Calculated properties

BeCdSSe in P3m1, No. 156, (0001) in-plane biaxial strain of -0.75% / GW (G₀W₀@PBE) / calculated band gap: 1.95 eV
TiCuAl2 in P4/mmm, No. 123 / PW91 / heat of formation: -0.40 eV per atom
LiZnF3 in Pm-3m / DFT-PBE / calculated lowest direct bandgap: 5.320 eV
4H-Ag / DFT-PBEsol / ρ(300 K): 1.8 μΩ cm; vs experiment: Ag (cubic, Fm-3m): resistivity 1.59 μΩ cm (293 K)
rock-salt CaSe in Fm-3m, No. 225, pressurized to 4 GPa / DFT (LDA) / C44: 28.71 GPa / νH: 0.256 / longitudinal acoustic velocity (polycrystalline average): 5.503 km s⁻¹ / S-wave velocity of the polycrystalline material: 3.151 km s⁻¹ / Debye temperature ΘD from the average sound velocity: 366.7 K
Cs2HgO2 in I4/mmm, No. 139 / DFT-PBEsol / bulk elastic modulus: 25 GPa
Ti2Cd in I4/mmm, No. 139 / DFT-r2SCAN (remark: doubtful) / average Fermi velocity: 2.573 10⁵ m/s
layered LiNbO2, (0001) in-plane biaxial strain of -0.75% / DFT-PBEsol / calculated band gap: 1.72 eV
AlGaN2 in I-42d, No. 122 / DFT-PBEsol / bulk elastic modulus: 194 GPa
tetragonal BaO2, (001) in-plane biaxial strain of +1.2% / DFT-PBEsol / average volume per atom: 16.3 Å^3/atom; vs experiment: unstrained BaO2 (I4/mmm): volume 16.33 Å³/atom (diffraction)
Ga-I, -1% uniaxial deformation along [100] / DFT-PBEsol / density: 6.080 g/cm^3 / average nearest-neighbor distance: 2.478 Å / distance from gallium to the closest atom in its first coordination shell: 2.478 Å / maximum first-shell Ga–neighbour separation r_max: 2.762 Å / average lateral strain: 0.384 %; vs experiment: unstrained Ga (orthorhombic, Cmce): density 5.904 g/cm³
RbN3 in P4/mmm, +1.5% biaxial strain in the (100) plane / DFT-PBEsol / wavenumber of the lowest-lying optical phonon at the Brillouin zone centre (negative if imaginary): 93.02 cm^-1
cooperite (PtS), pressurized to 7.5 GPa / GW (G₀W₀@PBE) / calculated band gap: 0.82 eV; vs experiment: PtS (P42/mmc) at ambient pressure: optical gap 1.4 eV (at an unstated temperature, by diffuse reflectance)
Ir3Pt in P-6m2, No. 187 / PET-OMAD-S (machine-learned potential) / wavenumber of the lowest-lying optical phonon at the Brillouin zone centre (negative if imaginary): 53.96 cm^-1
CsCl-type IrGa in Pm-3m, No. 221, with the lattice vectors of IrAl / DFT-PBEsol / average nearest-neighbor distance: 2.588 Å / mean distance d_avg of the 8 nearest atoms from the Ga site: 2.588 Å
GaAlSb2 in P-4m2, No. 115, +2.4% biaxial strain in (001), no Poisson relaxation / PBE+D3 (remark: doubtful: the gap is so narrow that the bands may be crossed or inverted) / calculated band gap: 0.11 eV
CoTiAl3 in P3m1, No. 156 / PET-OMat-S (machine-learned potential) / bulk elastic modulus: 109 GPa
PdAgSnSb in P3m1, No. 156 / PW91 / heat of formation: -0.23 eV per atom
dolomite CaMgC2O6, (0001) in-plane biaxial strain of -3% / DFT-PBEsol / wavenumber of the lowest-lying optical phonon at the Brillouin zone centre (negative if imaginary): 120.7 cm^-1 / directionally averaged lattice thermal conductivity κL at room temperature: 6.417 W/(m·K) / lattice thermal conductivity κ⊥ (normal to c) at room temperature: 6.803 W/(m·K) / c-axis phonon thermal conductivity κph at room temperature: 5.644 W/(m·K) / average lattice thermal conductivity of the isotopically pure crystal at room temperature: 6.451 W/(m·K); vs experiment: unstrained CaMgC2O6 (dolomite, R-3): thermal conductivity 5.3 W/(m K) (at Earth-surface temperature), thermal conductivity 4.7 W/(m K) (single crystal, in the basal plane, 298 K), thermal conductivity 4.3 W/(m K) (single crystal, along c, 298 K)
β-CuPd / DFT-PBEsol / bulk elastic modulus: 185 GPa
zinc-blende CdSe in F-43m / DFT-PBEsol / lattice parameter along the a axis: 6.090 Å / density: 5.628 g/cm^3 / average nearest-neighbor distance: 2.637 Å / distance from selenium to the closest atom in its first coordination shell: 2.637 Å / maximum first-shell Se–neighbour separation r_max: 2.637 Å; vs experiment: a = 6.05 Å (β (cubic)), density 5.74 g/cm³ (zincblende, 300 K)
CaPb3 in Pm-3m, No. 221 / DFT-r2SCAN (remark: doubtful: it includes the strain energy of another functional's geometry) / heat of formation: -0.40 eV per atom
hexagonal Li3P, (11-20) in-plane biaxial strain of +2% / DFT-r2SCAN / direction-averaged hole mass mh (harmonic mean): 0.600 m0 / energy relative to the unstrained structure: 3.501 meV atom⁻¹ / direction-averaged in-plane stress σip (positive for tension): 1.858 GPa
ScGaPAs in P3m1 / DFT-PBEsol (remark: doubtful) / conduction-band effective mass: 0.58 m0